Crystal & Method & Result & measured \\
\hline
MgCu2-type LuAl2 & DFT-r2SCAN & atomic volume 19.1 Å³ per atom & - \\
cubic double perovskite strontium aluminum niobate & r2SCAN+rVV10 & atomic volume 11.7 Å³ per atom & - \\
3R-copper gallium oxide & DFT-HSE06 & unit-cell edge length a 2.980 angstrom; unit cell dimension c 17.134 angstrom & a = 3.028, c = 17.112 Å (diffraction) \\
orthorhombic thulium orthoferrite & revPBE+D3 & clamped-ion dielectric permittivity ε(∞) 11.6 & - \\
cubic potassium niobate & DFT-PBE & calculated minimum vertical gap between the valence and conduction bands 2.18 eV & - \\
columbite-type magnesium niobate & B3LYP & ε_s 22.7 & static permittivity = 21.4 (ceramic, at microwave frequencies) \\
perovskite rubidium manganese fluoride & r2SCANh & calculated band-gap energy 4.97 eV & - \\
A15 Nb3Pb & vdW-DF2 & enthalpy of formation 0.27 eV/atom & formation enthalpy = -0.1078 eV/atom (high-temperature direct synthesis calorimetry) \\